Simulation summary

Task: estimate the PET-MAD-S 1.6 (machine-learned potential) result for CNNbTi (#160).
Answer: V/N 10.5 Å³/atom

Task: estimate the PBE+U result for FeMn2O4 (#44).
Answer: V/N 11.6 Å³/atom

In experiments on unstrained Ru (P63/mmc), the volume is 13.55 Å³/atom (diffraction).
Q: What does PET-OMAD-S (machine-learned potential) give for Ru ((10-10) biaxial strain, ε = +0.75%)?
A: The V/N is 13.4 Å³/atom.

Experimentally, unstrained GaO4P (P3121) has a volume of 12.60 Å³/atom (173 K, diffraction).
Q: What does SevenNet-0+D3(BJ) (machine-learned potential) give for alpha-GaO4P ((0001) biaxial strain, ε = +1.5%)?
A: The V/N is 13.2 Å³/atom.

Q: What does LAK give for orthorhombic ZnSnN2 (Pna21)?
A: The V/N is 13.9 Å³/atom.

Q: What does PBE+D3 give for AuCl4Ga (#12) (P = 3 GPa)?
A: The V/N is 22.2 Å³/atom.

As measured, Cu5Sr (P6/mmm) has a volume of 16.21 Å³/atom (diffraction).
Task: estimate the AM05 result for CaCu5-type Cu5Sr.
Answer: V/N 15.3 Å³/atom

Q: What does PBE+D3(BJ) give for Zn2AsBr (P2) (+1.6% biaxial strain in the (001) plane)?
A: The V/N is 23.2 Å³/atom.

Q: What does MACE-MPA-0 (machine-learned potential) give for CdMgO4Zn2 (#8)?
A: The V/N is 13.4 Å³/atom.

Q: What does PET-MAD-S 1.6 (machine-learned potential) give for HfS6Zr2 (#71) (remark: doubtful: it relaxed to a cell whose proportions differ from the given one's by over 8%)?
A: The V/N is 20.1 Å³/atom.

Q: What does rVV10 give for PtSe4Sn (#164) ((0001) biaxial strain, ε = +0.75%)?
A: The V/N is 24.3 Å³/atom.

Task: estimate the PET-OMat-S (machine-learned potential) result for O6SnSr2Ta (#123).
Answer: V/N 14.1 Å³/atom